Computed values

- InS, sheet, on the lattice of InSe: HSE06@PBE ionisation energy 6.61 eV
- In2Ga5N2Sb5 (Cm): PET-OMAD-S (machine-learned potential) (remark: doubtful: it relaxed to a cell whose proportions differ from the given one's by over 8%; without LO-TO splitting) highest optical phonon frequency at Γ 606 cm⁻¹
- Mg2ZnPAs (P3m1): DFT (PBE) conduction-band effective mass 0.21 m0
- TlBiOSe (P4/mmm): SevenNet-l3i5 (machine-learned potential) elastic tensor component C44 12.87 GPa, VRH Poisson's ratio 0.371
- skutterudite rhodium triantimonide: DFT (r2SCAN) atomic volume 25.2 Å³/atom [observed: volume = 24.59 Å³/atom (diffraction)]
- VTiHf2O8 (Cm): mBJ magnetic moment per atom 0.08 Bohr magnetons per atom
- lithium indate (P4/mmm), at a pressure of 10 GPa: vdW-DF2 (remark: without LO-TO splitting) highest optical phonon frequency at Γ 663 cm⁻¹
- TiZrBa2O6 (P4/mmm), uniaxial strain ∥ [001]: +1%: MACE-MPA-0 (machine-learned potential) atomic volume 14.4 Å³/atom
- V2ScN2Br (P-6m2): PW91 bulk modulus K 147 GPa
- Sr4In2PN (Amm2): DFT (PBE) maximum first-shell P–neighbour separation r_max 3.011 angstrom
- chromium sesquiselenide (R-3), uniaxial strain ∥ [0001]: +2.25%: hybrid DFT (HSE06) magnetic moment per atom 0.00 Bohr magnetons per atom
- ZnTlInO4 (R3m): DFT (PBE) Voigt–Reuss–Hill shear modulus 34.69 GPa, VRH Young's modulus 95.08 GPa, elastic tensor component C11 179.7 GPa, elastic tensor component C12 118.2 GPa, elastic tensor component C13 86.57 GPa, elastic tensor component C33 164.9 GPa
- BiSb3Te6 (R3m): PBE+D3(BJ) a-axis lattice constant 4.302 angstrom, c 59.87 angstrom, mass density 6.956 g cm⁻³, ⟨d_NN⟩ 3.049 angstrom, smallest first-neighbour distance of bismuth 3.060 angstrom, maximum first-shell Bi–neighbour separation r_max 3.231 angstrom
- Li18Ga5Si3 (P3m1): PET-OMat-S (machine-learned potential) bulk modulus K 31 GPa
- SiSn (F-43m): DFT (PBEsol) theoretical smallest valence-to-conduction band gap at the same k-point 0.624 eV
- ZrNi5 (F-43m): DFT (PBE) density of states within about 0.2 eV of the Fermi energy 1.102 states/eV per atom
- MoW3S4Se4 (Pm), uniaxial strain ∥ [010]: -0.75%: PBE+D3(BJ) maximum first-shell Se–neighbour separation r_max 2.539 angstrom, average lateral strain 0.126 %
- CoNiTe2 (P-3m1), -2% uniaxial strain along [0001]: DFT (PBE) a-axis lattice constant 3.996 angstrom, c 5.183 angstrom, mass density 8.637 g cm⁻³, ⟨d_NN⟩ 2.605 angstrom, average lateral strain 0.599 %
- InSc6N7 (R-3m), at a pressure of 4 GPa: DFT (PBEsol) atomic volume 11.2 Å³/atom
- Zr2PbBaO6 (P4/mmm), under biaxial strain of -0.5% in the (001) plane: DFT (PBE) strain perpendicular to the (001) plane 0.292 %
- wurtzite AlSb (P63mc), -0.75% biaxial strain in the (0001) plane: DFT (PBEsol) atomic volume 29.0 Å³/atom [observed: unstrained AlSb (F-43m): volume = 28.86 Å³/atom (diffraction)]
- AuRbSe (Cmcm): DFT (r2SCAN) atomic volume 33.0 Å³/atom [observed: volume = 31.76 Å³/atom (diffraction)]
- cadmium(II) telluride (P6_3/mmc): DFT (PBE) density of states within about 0.2 eV of the Fermi energy 0.203 states/eV per atom, average band velocity magnitude at E_F 4.895 10⁵ m/s
- Ge2Si (C2/m), at a pressure of 8 GPa: DFT (PBE) atomic volume 20.7 Å³/atom
- rock-salt indium mononitride (Fm-3m): MACE-MPA-0 (machine-learned potential) Voigt–Reuss–Hill shear modulus 94.09 GPa, VRH Young's modulus 238.5 GPa, elastic tensor component C11 275.3 GPa, elastic tensor component C12 118.7 GPa, elastic tensor component C44 106.4 GPa, VRH Poisson's ratio 0.267
- TiMoTe4 (P-3m1): DFT (PBE) (remark: doubtful: it includes the strain energy of another functional's geometry) heat of formation -0.34 eV per atom
- Sn7Si5 (P3m1), uniaxial strain ∥ [11-20]: -1.2%: BLYP (remark: doubtful: the k-mesh, or the interpolation on it, may be too coarse) density of states within about 0.4 eV of the Fermi energy 0.179 states/eV per atom
- GaPtGd (Pnma): PBE+U magnetic moment per atom 2.42 Bohr magnetons per atom
- Pb4S2SeTe (P2/m), -1.5% (001) biaxial strain, out-of-plane dimension fixed: DFT (LDA) (remark: doubtful: the gap is so narrow that the bands may be crossed or inverted) theoretical energy band gap 0.04 eV
- GeSi7 (Pm): GFN1-xTB (tight binding) atomic volume 22.3 Å³/atom
- BiSbTe3 (Cc), at a pressure of 0.5 GPa: HSE06@PBE theoretical energy band gap 0.42 eV
- AuInS3 (Cc), under biaxial strain of +1.5% in the (001) plane: AM05 theoretical energy band gap 1.13 eV